Computed values

As measured, Ba0.5Sr0.5TiO3 (alloy, Pm-3m) has an optical gap of 3.2 eV (film, spin-coated at 8000 rpm on Si(100), annealed 850 C, reflectance Tauc plot). When monoclinic ordered Ba₀.₅Sr₀.₅TiO₃ (No. 6) is calculated with HSE06, the calculated band gap is 3.4 eV. When rhombohedral TiSi₃O₈ (No. 160) is calculated with PBE (remark: doubtful: the result may have an error that comes from the set-up or the analysis), the mean electron mass is 4.41 electron masses. Experiment gives GaTe0.5Se0.5 (alloy, monoclinic, C2/m) a band gap of 1.8 eV (nanostructure, photoluminescence). When orthorhombic ordered GaTe₀.₅Se₀.₅ (No. 57) is calculated with HSE06@PBE, the calculated band gap is 0.7 eV. As measured, Cd0.25Zn0.75O (alloy, P63mc) has a band gap of 2.46 eV (film, near-band-edge luminescence). When monoclinic ordered Cd₀.₂₅Zn₀.₇₅O (No. 8) (external pressure of 12 GPa) is calculated with HSE06@PBE, the calculated smallest direct gap is 2.013 eV. Experimentally, In2Te3 (F-43m) has a band gap of 1.2 eV. We ran PBE+rVV10L on Bi2Te3-type indium(III) telluride and found that its calculated band gap is 0.0 eV. We ran vdW-DF-cx on PtCo3GeSi3 (Pm) (+2.4% biaxial strain in the (001) plane, other dimensions held) (remark: doubtful: it includes the strain energy of another functional's geometry) and found that its energy relative to the unstrained cell is 24.36 meV/atom. We ran LDA on hexagonal zinc tin nitride (No. 187) (using the ZnGeN₂ cell parameters) and found that its density of states within about 0.2 eV of the Fermi level is 0.246 states/eV per atom. When trigonal Fe₂Co₅Pt₃ (No. 156) is calculated with PET-OMat-S (machine-learned potential), the energy of formation is 0.1 eV per atom.